We ran r2SCAN+U ΔSCF, scaled to measurement on Cs2BaMgH6 (Fm-3m) and found that its estimated energy of the first Ce³⁺ 4f–5d absorption band is 2.37 eV. We ran r2SCAN+rVV10 on SrIn2P2 (P63/mmc) and found that its volume per atom is 26.1 Å^3/atom. Experiment gives SrIn2P2 (P63/mmc) a volume of 25.86 Å³/atom (90 K, diffraction). We ran GGA-PBEsol on triclinic Sc₂S₃ (#2) and found that its magnetization M is 0.00 Bohr magnetons per atom. When a (101̄7) slab of rhombohedral NbMnCo₃Si (#160) is calculated with r²SCAN, the surface energy σ is 2.58 J m-2. When monoclinic TaNi₂Te₃ (#11) is calculated with r2SCAN+rVV10, the D_calc is 8.28 g cm⁻³, the signed distance to the hull of all other phases (positive above) is 2 meV per atom, the cohesive energy E_c is 4.66 eV/atom and the DOS at E_F is 0.38 per eV per atom. When a (101) slab of orthorhombic Li₃TlTiSe₄ (#62) is calculated with r2SCAN+rVV10 (remark: perhaps lowered by a distortion), the surface energy σ is 0.44 J m-2. We ran r2SCANh on triclinic NaPb₁₄GdTe₂₄ (#1) and found that its theoretical E_gap is 1.00 eV. When a (101̄0) slab of hexagonal Mg₂Mo₃O₈ (#186) is calculated with r²SCAN (remark: on (10−10), next to Mo and O), the r2SCAN activation energy for H₂ dissociation from the gas phase is 0.29 eV, the r2SCAN activation energy for dissociation of adsorbed H₂ is 0.52 eV, the r2SCAN transition-state energy for H₂ dissociation is 0.29 eV and the r2SCAN dissociative adsorption energy of H₂ (adjacent fragments) is -1.11 eV. We ran HSE on rhombohedral NiHfW₃O₁₂ (#148) and found that its volume per atom is 18.7 Å^3/atom. When tetragonal Ni₂Cu₁₀AgAu₁₁ (#123) is calculated with r²SCAN, the magnetization M is 0.00 Bohr magnetons per atom. We ran r²SCAN on hexagonal Sc₃ZrN (#194) and found that its volume per atom is 19.1 Å^3/atom. When monoclinic Li₈Ba₃Ca₃Si₄N₁₂ (#3) is calculated with PBEsol ΔSCF, scaled to measurement, the estimated energy of the first Ce³⁺ 4f–5d absorption band is 2.22 eV. When the (112) surface of DyAlO3 (Pnma) is calculated with r²SCAN, the surface energy σ is 1.70 J m-2. We ran HSE on hexagonal CsLuO₂ (#194) and found that its theoretical E_gap is 4.02 eV. We ran HSE on monoclinic Li₁₇Zr₉N₁₇ (#8) and found that its theoretical band-gap energy (incl. SOC) is 1.47 eV. When ZnSiO₃ ilmenite is calculated with r²SCAN, the magnetization M is 0.00 Bohr magnetons per atom. When triclinic InNbF₈ (#1) is calculated with G0W0 from r2SCAN, the theoretical E_g^QP (G₀W₀) is 8.57 eV. When Be3Hg2Si5As10 (I-4) is calculated with HSE, the bulk modulus calculated with the HSE06 hybrid functional is 78 GPa, the modulus of rigidity from HSE06 is 51 GPa and the Young's modulus E from the HSE06 hybrid functional is 126 GPa. When YPdSb (Pnma) is calculated with r2SCAN+rVV10, the magnetization M is 0.00 Bohr magnetons per atom. We ran r²SCAN on trigonal Tl₂Sc₆Sb₃Se₆ (#162) and found that its volume per atom is 27.3 Å^3/atom. When a (210) slab of tetragonal CsBaSrLaMg₄Be₄Al₈N₁₆ (#82) is calculated with r²SCAN, the surface energy σ is 1.06 J m-2. We ran r²SCAN on a (110) slab of orthorhombic MnCo₂B (#62) and found that its work function Φ is 4.71 eV. When LiNbO3-type FeScO₃ (#161) is calculated with GGA-PBEsol, the theoretical smallest valence-to-conduction band separation at the same k-point is 1.00 eV. We ran HSE on rhombohedral CaGe(BO₃)₂ (#148) and found that its ΔH_f is -2.48 eV/atom.